How well do first-principles methods describe K3B6O10Cl (R3m)?

Lattice constant a: calculated: revTPSS 10.13 Å; r²SCAN+rVV10 10.05 Å; r2SCAN 10.07 Å; PBEsol 10.06 Å; HSE06 10.07 Å; PBE0 10.07 Å; vdW-DF2 10.22 Å; PBE 10.16 Å; vdW-DF3-opt2 10.07 Å; MS2 10.06 Å; HSEsol 10 Å; optB86b-vdW 10.1 Å; revPBE+D3 10.16 Å; LDA 9.938 Å | measured: 10.075 Å (296 K, diffraction)